First-principles data

When ZrTiVS6 in Cm is calculated with rVV10, the net moment is 0.11 μB/atom. We ran PBEsol on Ti2CAs in P6_3/mmc and found that its lowest optical phonon at the zone centre (negative if imaginary) is 121.4 cm⁻¹, its resistivity from phonons at 300 K (in the basal plane) is 34.22 μΩ cm, its resistivity from phonons at 300 K (along c) is 18.75 μΩ cm, its electron-phonon coupling constant λ is 0.503 and its electrons' mean free path at 300 K is 4.673 nm. We ran r2SCAN+D3(BJ) on beta-GaSe in P63/mmc (+2% biaxial strain in the (10-10) plane, other dimensions held) (remark: without LO-TO splitting) and found that its top optical phonon is 305 cm-1. Measurements on unstrained GaSe (hexagonal layered (beta), P63/mmc) find a highest zone-centre phonon of 306.4 cm⁻¹ (single crystal, Raman scattering). When Cu2SiSe3 in Imm2 is calculated with r2SCAN+D3(BJ)+SOC, the density of states within about 0.2 eV of the Fermi level is 0.068 states/eV per atom. We ran PET-OMAD-S (machine-learned potential) on Ag2GaBSe3S in P1 and found that its shear modulus (Hill average) is 21.51 GPa, its Young's modulus (Hill average) is 57.87 GPa, its highest zone-centre vibration of the computed cell is 599.2 cm⁻¹, its energy of mixing from Ag2GaBS4 and Ag2GaBSe4 in the I-4 structure is 0.646 meV/atom, its Poisson's ratio (Hill average) is 0.345 and its longitudinal speed of sound in a polycrystal is 3.984 km/s. We ran r2SCAN on ScZrRhCu in F-43m (+2.25% biaxial strain parallel to (001)) and found that its density of states within about 0.2 eV of the Fermi level is 0.705 states/eV per atom, its mean Fermi velocity is 4.073 10⁵ m/s, its energy relative to the unstrained cell is 8.645 meV/atom and its mean in-plane stress, positive in tension is 3.530 GPa. We ran r2SCAN+rVV10 on Fe3Ge in Fm-3m (+2.4% [111] uniaxial strain) and found that its net moment is 1.79 μB/atom. Experiment gives unstrained Fe3Ge (Fm-3m) a saturation moment per atom of 1.323 μB (saturation magnetisation). We ran BEEF-vdW on PdAuAgSn2 in P3m1 and found that its energy of formation is -0.13 eV/atom. When ordered PdIn0.5Ga0.5 in P4/mmm is calculated with MACE-MPA-0 (machine-learned potential), the lowest optical phonon at the zone centre (negative if imaginary) is 62.12 cm⁻¹. When Rb2KAu3Bi2 in R-3m (at 3 GPa) is calculated with HSE06, the lowest optical phonon at the zone centre (negative if imaginary) is 34.95 cm⁻¹. When Sr3SSe2 in P-3m1 is calculated with TASK, the calculated band gap is 3.76 eV. We ran MACE-MPA-0 (machine-learned potential) on Zr2VFe3 in R-3m and found that its energy of formation is -0.27 eV/atom.